La$_6$GePb$_2$ (Amm2, orthorhombic) by SevenNet-l3i5 (machine-learned potential) (remark: doubtful) -> volume 33.2 Å³/atom
Fe$_3$Pd$_2$Ni (Imma, orthorhombic) by DFT-PBEsol -> volume 12.4 Å³/atom
Al$_2$B$_6$N$_5$P$_3$ (P3m1, trigonal), +2% strain applied along the [1-100] axis by DFT-r2SCAN -> volume 9.4 Å³/atom
HgGeSe (Pmn2$_1$, orthorhombic) by PET-OMAD-S (machine-learned potential) -> volume 24.6 Å³/atom
MoIrCo (P2$_1$/m, monoclinic) by DFT-r2SCAN -> volume 13.2 Å³/atom
Fe$_7$Ni (Pmmm, orthorhombic) by EAM (force field) -> volume 11.7 Å³/atom
AgCu (P4/mmm, tetragonal), -0.75% strain applied along the [110] axis by DFT-PBEsol -> volume 14.0 Å³/atom
S (C2/c), at 4 GPa by r2SCAN+D3(BJ) -> volume 21.1 Å³/atom; vs lab value: S (Fddd) at ambient pressure: volume = 25.32 Å³/atom (diffraction)
Ni$_6$SiSb (P4/mmm, tetragonal) by TM -> volume 11.4 Å³/atom
GdO$_2$ (P4$_2$/mnm, tetragonal) by PBEsol+U -> volume 16.0 Å³/atom
AgBC$_4$N$_4$ (P-43m, cubic), +0.8% strain applied along the [001] axis by MACE-MPA-0 (machine-learned potential) -> volume 18.6 Å³/atom
Hg$_5$S$_3$Se$_2$ (Cm, monoclinic), +2.4% strain applied along the [010] axis by DFT-PBEsol -> volume 26.9 Å³/atom
C$_4$O$_2$Se$_4$ (P2$_1$/c, monoclinic), P = 3 GPa by HSE06+D3 -> volume 16.7 Å³/atom
In$_2$Ga$_4$AsPSb$_4$ (Cm, monoclinic) by DFT-PBEsol -> volume 28.1 Å³/atom
La$_2$SSe$_2$ (C2/m, monoclinic) by PET-MAD-S 1.6 (machine-learned potential) -> volume 33.1 Å³/atom
AgGaSe$_2$ (R-3m, rhombohedral) by DFT-r2SCAN -> volume 23.9 Å³/atom; vs lab value: AgGaSe2 (I-42d): volume = 24.26 Å³/atom (diffraction)
Si2CN4 (Aea2) by PET-OMat-S (machine-learned potential) -> volume 13.6 Å³/atom
Hf$_3$Cr$_2$In$_3$ (Immm, orthorhombic) by DFT-PBEsol (remark: not the ground state) -> volume 18.7 Å³/atom
Pt4GeS4Se (R3m) by DFT-r2SCAN -> volume 16.7 Å³/atom
Si5CSn4 (R3m), at 6 GPa by DFT-PBEsol -> volume 21.7 Å³/atom
Ba$_2$ZrGeO$_6$ (P4/mmm, tetragonal), P4/mmm site ordering, fraction of unlike pairs = 67% by DFT-PBEsol -> volume 13.2 Å³/atom
MoIr (Pm-3m) by DFT-r2SCAN -> volume 15.3 Å³/atom; vs lab value: MoIr (Pmma): volume = 14.64 Å³/atom (diffraction)
MnAl (Pm-3m, cubic), -0.75% strain applied along the [111] axis by TM -> volume 12.4 Å³/atom
ZrNbC$_2$ (P-6m2, hexagonal), P = 5 GPa by MACE-MPA-0 (machine-learned potential) -> volume 11.8 Å³/atom